Calculated properties

Ba2TiSnO6 in P4/mmm by r²SCAN → average volume per atom 13.5 Å^3/atom
Ge3Sb4 in P31c by GGA-PBEsol → average volume per atom 30.3 Å^3/atom
ordered LiAl0.25Ga0.75O2 in P1, +2.4% biaxial strain in the (001) plane by GGA-PBEsol → average volume per atom 10.9 Å^3/atom
zinc-blende silicon carbide by rSCAN → average volume per atom 10.3 Å^3/atom [measured: volume 10.35 Å³/atom (diffraction)]